Calculated properties

Task: estimate the DFT (LDA) result for Mo1 Pt5 (Cm, No. 8) (+3% biaxial strain in the (001) plane).
Answer: maximum distance from Mo to its first-shell neighbors 2.986 Å and ε$_{zz}$ (z normal to the (001) plane) -3.557 %

Task: estimate the PW91 result for rhombohedral BiAlO3 (R3c) (+1.2% uniaxial strain along [0001]).
Answer: electron effective mass m* 0.41 m₀

Q: What does DFT-r2SCAN give for Ge1 Mg1 N2 (R-3m, No. 166)?
A: The lattice parameter along the a axis is 2.960 Å, the c-axis length is 14.86 Å, the theoretical density is 5.518 g cm⁻³ and the average distance from each atom to its closest neighbor is 2.075 Å.
Measurements on Ge1 Mg1 N2 (Pna21) find a density of 4.41 g/cm³ (X-ray density, X-ray powder diffraction).

Q: What does DFT-PBEsol give for ordered Si$_{2.5}$Ge$_{0.5}$N$_{4}$ (Cc, No. 9)?
A: The lattice parameter along the a axis is 7.846 Å, the cell parameter along the b axis is 13.64 Å, the c-axis length is 5.707 Å, the theoretical density is 3.535 g cm⁻³, the average distance from each atom to its closest neighbor is 1.745 Å and the angle β between the conventional lattice vectors a and c is 90.63 °.

Q: What does HSE06@PBE give for wurtzite SiC (-1% biaxial strain in the (11-20) plane)?
A: The calculated smallest valence-to-conduction band gap at the same k-point is 4.984 eV.
When unstrained SiC (3C, F-43m) is measured, the smallest direct gap is 6.0 eV (298 K).

Task: estimate the DFT-PBEsol result for In6 Se7 (P2$_{1}$/m, No. 11) (-1.5% biaxial strain in the (100) plane).
Answer: volume per atom 24.9 Å3/atom
In experiments on unstrained In6 Se7 (P21), the volume is 25.55 Å³/atom (diffraction).

Q: What does GW (G₀W₀@PBE) give for LiBeAs (P4/nmm) (+0.75% biaxial strain in the (110) plane)?
A: The calculated energy band gap is 1.79 eV.

Q: What does SevenNet-0 (machine-learned potential) give for Ge7 Ni7 Pt1 Si1 (Cm, No. 8)?
A: The min. optical phonon freq. at Γ (imag. as negative) is 42.08 1/cm.

Task: estimate the DFT-PBEsol result for Mg2 Pb1 (Fm-3m, No. 225) (+1.5% biaxial strain in the (001) plane).
Answer: E(ε) − E(0) 2.961 meV/atom and average in-plane normal stress (+ tensile, − compressive) 1.049 GPa

Q: What does DFT-r2SCAN give for Ge1 Hf2 O8 Zr1 (P2, No. 3)?
A: The electron effective mass m* is 1.20 m₀.

Q: What does DFT-PBE give for In1 Li1 Mg6 O8 (P4/mmm, No. 123) (+1.5% biaxial strain in the (110) plane)?
A: The lattice parameter along the a axis is 4.323 Å, the c-axis length is 8.811 Å, the theoretical density is 3.989 g cm⁻³, the average distance from each atom to its closest neighbor is 2.109 Å, the minimum first-shell distance around Mg is 2.022 Å and the maximum distance from Mg to its first-shell neighbors is 2.384 Å.

Task: estimate the DFT-r2SCAN result for Bi1 K1 O6 Ti2 (P4/mmm, No. 123) (at 10 GPa).
Answer: volume per atom 11.3 Å3/atom

Task: estimate the DFT-HSE06 result for a sheet of In1 Se1 (+4.8% biaxial strain in its plane).
Answer: calculated smallest valence-to-conduction band gap at the same k-point 1.457 eV

Task: estimate the PBE+D3(BJ) result for O6 Te1 Zn3 (R3, No. 146) (-1.2% biaxial strain in the (0001) plane).
Answer: calculated smallest valence-to-conduction band gap at the same k-point 1.195 eV

Task: estimate the DFT (LDA) result for ordered AlAs$_{0.5}$P$_{0.5}$ (P-6m2, No. 187) (remark: doubtful).
Answer: N(E) within ~0.2 eV of E$_{F}$ 0.082 states/eV per atom

Q: What does DFT-PBEsol give for C2 Ta1 Zr1 (Pmm2, No. 25) (+1% biaxial strain in the (010) plane)?
A: The N(E) within ~0.2 eV of E$_{F}$ is 0.696 states/eV per atom and the mean Fermi speed is 3.094 10⁵ m/s.

Task: estimate the PBE+D3(BJ) result for Ta4MoS8 (P-3m1) (+1.5% uniaxial strain along [0001]).
Answer: volume per atom 17.4 Å3/atom

Q: What does LAK give for TaMo (P4/nmm)?
A: The N(E) within ~0.2 eV of E$_{F}$ is 0.620 states/eV per atom and the mean Fermi speed is 6.525 10⁵ m/s.

Q: What does PBE+D3(BJ) give for Se (P3$_{1}$21, No. 152) (+1.5% uniaxial strain along [0001], other dimensions held)?
A: The electron effective mass m* is 0.09 m₀.

Task: estimate the SevenNet-l3i5 (machine-learned potential) result for TiPtSi (F222).
Answer: volume per atom 15.3 Å3/atom

Q: What does PBE+D3(BJ) give for Cd2 O4 Sn1 Zn1 (Pmm2, No. 25)?
A: The E$_{form}$ is -1.14 eV atom⁻¹.

Q: What does DFT-PBE give for MgLi (Pm-3m) (on the lattice of MgAg)?
A: The incompressibility is 36 GPa.

Task: estimate the DFT-PBEsol result for Al2 Co1 Ni1 (P4/mmm, No. 123) (at 6 GPa).
Answer: (V − V$_{0}$)/V$_{0}$ -3.037 %

Q: What does DFT-PBE give for AgInSn (Cm) (-1% biaxial strain in the (010) plane)?
A: The volume per atom is 23.6 Å3/atom.